BrI (Cmcm) was studied in r2SCAN+D3(BJ), where its volume per atom equals 37.3 Å3/atom. Within PBEsol, β2-F<sub>6</sub>Na<sub>2</sub>U is found to have a unit-cell edge length a of 5.992 Å, a c lattice constant of 3.675 Å, a ρ<sub>calc</sub> of 5.784 g/cc and a mean nearest-neighbour distance of 2.273 Å. Experimentally, F6Na2U (P321) has a = 5.95, c = 3.73 Å (β2) and a density of 5.74 g/cm³ (β2, hexagonal, X-ray diffraction). Within PBEsol, Co<sub>2</sub>Fe<sub>5</sub> (C2/m) (+3% uniaxial deformation along [010], cell otherwise fixed) is found to have a mean density of states in a window of roughly ±0.2 eV centred on E<sub>F</sub> of 0.630 states/eV per atom, a spin polarisation in the vicinity of the Fermi level of -25.04 %, a maximum local spin moment of 2.576 Bohr magnetons and a stress along the uniaxial loading direction (positive for tension) of 8.368 GPa. Within PBEsol, W2Ru7Pt (P3m1) is found to have a ρ<sub>calc</sub> of 15.09 g/cc, a mean nearest-neighbour distance of 2.648 Å, a unit-cell edge length a of 2.727 Å, a c lattice constant of 21.71 Å and an average distance from the Pt site to its 12 nearest neighbors of 2.745 Å. molybdenum trioxide (MoO<sub>3</sub>) (P6/mmm) was studied in r2SCAN, where its ρ<sub>calc</sub> equals 5.647 g/cc, its mean nearest-neighbour distance equals 1.981 Å, its unit-cell edge length a equals 3.606 Å, its c lattice constant equals 3.758 Å and its average distance from the Mo site to its 8 nearest neighbors equals 2.031 Å. Experimentally, MoO3 (molybdite, orthorhombic, Pnma) has a density of 4.692 g/cm³ (294 K). Ga2AsPO6 (R3m) was studied in r2SCAN, where its reciprocal of the direction-averaged inverse hole effective mass equals 4.043 mₑ. La4PtSeS2 (Cmmm) was studied in HISS+SOC, where its calculated E<sub>gap</sub> equals 0.00 eV. Within SevenNet-l3i5 (machine-learned potential), IrNi<sub>11</sub> (P-62m) (remark: without LO-TO splitting) is found to have a highest optical phonon frequency at Γ of 297 1/cm. C<sub>2</sub>H<sub>6</sub>N<sub>10</sub>O<sub>2</sub> (P-1) (external pressure of 4 GPa) was studied in r2SCAN+D3(BJ), where its softest optical mode frequency at q = 0 (negative if unstable) equals 68.63 1/cm. Within r2SCAN, KS<sub>2</sub>Yb (P6<sub>3</sub>/mmc) (remark: 4f levels left out) is found to have a Voigt–Reuss–Hill shear modulus of 32.20 GPa, an aggregate Young's modulus Y (VRH) of 79.56 GPa, an elastic constant C<sub>11</sub> of 101.6 GPa, an elastic constant C<sub>12</sub> of 30.94 GPa and an elastic constant C<sub>13</sub> of 24.85 GPa. Within r2SCAN, RbIn2TiCl6 (R3) is found to have a calculated E<sub>gap</sub> of 0.00 eV. Within RS-DDH, PbS (Cmcm) (at 4 GPa) is found to have a calculated E<sub>gap</sub> of 1.31 eV. In experiments on PbS (phase not stated) at ambient pressure, the band gap is 0.41 eV (bulk value). zinc germanate (Zn<sub>2</sub>GeO<sub>4</sub>) (I-42d) was studied in rigid-ion Morse (force field), where its volume per atom equals 12.0 Å3/atom. As measured, Zn2GeO4 (R-3) has a volume of 13.41 Å³/atom (diffraction). Ir<sub>3</sub>Nb<sub>4</sub>Pt (P2/m) (external pressure of 7.5 GPa) was studied in r2SCAN, where its volume per atom equals 15.5 Å3/atom. Within r2SCAN, Ba<sub>2</sub>GaInO<sub>5</sub> (Cm) is found to have a calculated lowest direct bandgap of 2.765 eV. Within r2SCAN, ordered Sr<sub>0.5</sub>Ca<sub>0.5</sub>Sn<sub>2</sub> (P2/m) is found to have an E<sub>form</sub> of -0.54 eV per atom. Within r2SCAN, ordered BeS<sub>0.5</sub>Te<sub>0.5</sub> (I-42d) is found to have an elastic constant C<sub>13</sub> of 49.26 GPa, an elastic constant C<sub>33</sub> of 127.7 GPa, an elastic constant C<sub>44</sub> of 67.97 GPa, a ν<sub>H</sub> of 0.208, a longitudinal sound velocity v<sub>l</sub> (polycrystalline) of 6.030 km/s and a shear sound speed (polycrystalline) of 3.661 km/s. Within PBEsol, alpha-tantalum hemicarbide (+1.12% shear deformation between [1-100] and [0001]) (remark: doubtful) is found to have an average band velocity magnitude at E<sub>F</sub> of 4.054 10⁵ m/s. Within AM05, V4AuAlGe2 (P-6m2) is found to have a calculated E<sub>gap</sub> of 0.00 eV. Within r2SCAN, Rh<sub>2</sub>Si<sub>2</sub>U (Fmmm) (+1.5% biaxial strain parallel to (110)) is found to have a net spin moment of 0.00 μB/atom. C<sub>2</sub>SeSnTa<sub>4</sub> (P-6m2) (+3% uniaxial deformation along [1-100], cell otherwise fixed) was studied in r2SCAN, where its mean nearest-neighbour distance equals 2.375 Å, its shortest bond length from C to its first coordination sphere equals 2.199 Å and its d<sub>max</sub> from C to its first coordination shell equals 2.246 Å. Co<sub>2</sub>FeMn<sub>3</sub>Ni<sub>6</sub> (Pmm2) was studied in PBEsol, where its net spin moment equals 1.31 μB/atom. Ir<sub>3</sub>O<sub>8</sub>Si (Immm) was studied in MACE-MPA-0 (machine-learned potential), where its volume per atom equals 10.4 Å3/atom. Within r2SCAN, Au<sub>3</sub>InSb<sub>2</sub> (Cmcm) is found to have a volume per atom of 23.3 Å3/atom. Ca<sub>2</sub>O<sub>5</sub>Sc<sub>2</sub> (C2/m) was studied in MACE-MPA-0 (machine-learned potential), where its Voigt–Reuss–Hill shear modulus equals 65.52 GPa, its aggregate Young's modulus Y (VRH) equals 168.0 GPa, its ν<sub>H</sub> equals 0.282, its longitudinal sound velocity v<sub>l</sub> (polycrystalline) equals 7.880 km/s, its shear sound speed (polycrystalline) equals 4.340 km/s and its Θ<sub>D</sub> (elastic) equals 608.4 K. Within MS-B86bl, Co3CuAg4 (P3m1) is found to have a net spin moment of 0.71 μB/atom. Within GFN1-xTB (tight binding), AuRh<sub>8</sub> (I4/mmm) (-3% biaxial strain parallel to (001)) is found to have a volume per atom of 14.3 Å3/atom. Within r2SCAN, V4Mo (R-3m) is found to have a mean density of states in a window of roughly ±0.2 eV centred on E<sub>F</sub> of 1.354 states/eV per atom. ZnAlPSe (R3m) was studied in PBEsol+U, where its volume per atom equals 21.1 Å3/atom. Al<sub>5</sub>As<sub>4</sub>InP<sub>2</sub> (P3m1) (-1% biaxial strain parallel to (0001)) was studied in r2SCAN, where its calculated lowest direct bandgap equals 1.710 eV. Cr<sub>5</sub>Ru<sub>3</sub> (Cmmm) was studied in rVV10 (remark: doubtful: it includes the strain energy of another functional's geometry), where its E<sub>form</sub> equals 0.20 eV per atom. Within r2SCAN, ZrSnPt2S8 (C2/m) (on the lattice of TiSnPt2S8) is found to have a calculated lowest direct bandgap of 1.049 eV.